Simulation summary

CaYRh2Ga (Imm2), (101) surface, ending in Ca over 2 Rh / r²SCAN / E_vac − E_F: 2.4 eV
Ca₅As₃(10-10) (#193), outermost layer Ca, subsurface Ca and As / r2SCAN+rVV10 / E_vac − E_F: 2.7 eV
4Ha-niobium(IV) selenide(0001), outermost layer Se, subsurface Nb, Se, Se, Nb, Se and Se / r2SCAN+rVV10 / E_vac − E_F: 5.6 eV [experiment: NbSe2 (P63/mmc): work function 5.9 eV]
Y4ZrN5 (I4/m), (100) surface, ending in YN over ZrN / r²SCAN / E_vac − E_F: 1.7 eV
SrSc₃(BO₃)₄(10-11) (#155), outermost layer O, subsurface O and Sc / r²SCAN / E_vac − E_F: 6.4 eV
SrLaO (C2/m), (100) surface, ending in Sr over Sr and Sr / r2SCAN+rVV10 / E_vac − E_F: 2.8 eV
CuGeAsSe (R3m), (10-11) surface, ending in half a plane of Cu over Se / r²SCAN / E_vac − E_F: 5.3 eV
Li₂PdSb(100) (#216), outermost layer LiSb, subsurface LiPd / r²SCAN / E_vac − E_F: 4.1 eV
ZrHg₃(100) (#221), outermost layer 2 Hg, subsurface ZrHg / r²SCAN / E_vac − E_F: 3.8 eV
HfRu₃Ga₂(10-10) (#164), outermost layer RuGa, subsurface HfRu / r²SCAN / E_vac − E_F: 4.4 eV
Sc2RuZn3 (R-3m), (01-12) surface, ending in 2 Zn over Sc / r²SCAN / E_vac − E_F: 4.0 eV
CrNb₃S₆(10-11) (#182), outermost layer S, subsurface Nb, S, S, Nb, S and Cr / r²SCAN / E_vac − E_F: 4.5 eV
half-Heusler MnPtSn(100), outermost layer Pt, subsurface MnSn / r²SCAN / E_vac − E_F: 4.5 eV
CaMg₄Sn₂(110) (#136), outermost layer Ca₂Sn₂, subsurface 2 Mg / r²SCAN / E_vac − E_F: 3.5 eV
Nd₂AuP₂O(010) (#12), outermost layer Nd₂AuP₂O, subsurface Nd₂AuP₂O / r²SCAN / E_vac − E_F: 3.7 eV
SrLaZn₁₀(010) (#47), outermost layer half a plane of Zn, subsurface SrZn₃ / r²SCAN / E_vac − E_F: 3.8 eV
Zr₉S₂(101) (#141), outermost layer S (out of ZrS₂), subsurface Zr, Zr, 3 Zr, Zr, 2 Zr, Zr₂S₂, Zr, 6 Zr, Zr, Zr₂S₂, 2 Zr, Zr, 3 Zr, Zr, Zr, ZrS₂ and 2 Zr / r²SCAN / E_vac − E_F: 3.4 eV
TiGa₂(116) (#141), outermost layer TiGa₂, subsurface TiGa₂ / r²SCAN / E_vac − E_F: 4.4 eV
FeB-type EuCu(100), outermost layer Eu, subsurface Cu / r²SCAN / E_vac − E_F: 2.3 eV
YPt2B (P6222), (10-11) surface, ending in half a plane of Y over YPt / r²SCAN / E_vac − E_F: 3.1 eV
Sc3ZrO (Cm), (100) surface, ending in Sc3Zr over O and Sc / r²SCAN / E_vac − E_F: 3.9 eV
Y3C4 (P4/mnc), (001) surface, ending in C over Y5C4 / r²SCAN / E_vac − E_F: 3.4 eV
Sr₂Au₃GaAl₄(001) (#115), outermost layer half a plane of Sr, subsurface Au / r²SCAN / E_vac − E_F: 2.4 eV
Ca4Pd4Si3 (C2/c), (100) surface, ending in Ca over Pd / r²SCAN / E_vac − E_F: 2.8 eV